## B1 N1 (P-6m2, hexagonal), uniaxial [1-100] strain of -4.5%, laterally clamped
DFT-HSE06 results
calculated smallest direct gap: 5.979 eV
lab value: B1 N1 (hexagonal (layered), P63/mmc): smallest direct gap 6.42 eV (film, 300 K, photocurrent excitation spectroscopy)

## Al1 F4 Hg2 In1 (P1, triclinic)
HISS results
calculated smallest direct gap: 0.839 eV

## Al2 B4 N3 P3 (C222, orthorhombic), uniaxial strain ε = +1.5% along [100]
MN12-SX results
calculated smallest direct gap: 1.492 eV

## F4 H2 Hg1 (C2/m, monoclinic), at 1.5 GPa
r²SCAN+D3(BJ) results
remark: doubtful: two programs disagree under rVV10
calculated smallest direct gap: 3.351 eV

## ordered Mg0.5Hg0.5S (P-4m2, tetragonal), at 2 GPa
PBE0@PBE results
calculated smallest direct gap: 2.911 eV

## P1 S2 Sc1 (Cm, monoclinic)
DFT-HSE06 results
calculated smallest direct gap: 1.947 eV
hole mass (harmonic mean over directions): 0.946 m_e

## ordered Ba0.5Ca0.5Se (P6_3/mmc, hexagonal), with the lattice vectors of BaCaS2
DFT-r2SCAN results
calculated smallest direct gap: 2.702 eV

## In1 O2 P1 S2 (P1, triclinic)
DFT-HSE06 results
calculated smallest direct gap: 4.135 eV

## Al1 Bi1 O4 (Cmmm, orthorhombic)
r²SCAN0 results
calculated smallest direct gap: 2.438 eV

## SrGeTa2O8 (C2/m), on the lattice of SrGeV2O8
DSH results
calculated smallest direct gap: 7.758 eV

## AlN (F-43m), +4.5% uniaxial strain along [001]
DD-RSH-CAM results
calculated smallest direct gap: 5.998 eV
lab value: AlN (F-43m): smallest direct gap 5.93 eV (film, spectroscopic ellipsometry)

## S2 Te1 Zn3 (I-4m2, tetragonal), uniaxial strain ε = -0.5% along [001]
DD-RSH-CAM results
calculated smallest direct gap: 2.496 eV

## Ba1 H1 N1 Sr1 (R3m, rhombohedral)
DSH results
calculated smallest direct gap: 3.204 eV

## H2 Hf1 Se1 (R-3m, rhombohedral), (0001)-plane biaxial strain: -1%
HSE06+D3 results
calculated smallest direct gap: 1.568 eV
energy relative to the unstrained cell: 2.253 meV/atom
mean in-plane stress, positive in tension: -2.752 GPa

## ordered Sr0.5Ca0.5O (I4_1/amd, tetragonal)
DFT-HSE06 results
calculated smallest direct gap: 5.007 eV

## Br1 Cl1 H2 K4 O2 (Pm, monoclinic)
LC-ωPBE results
calculated smallest direct gap: 10.72 eV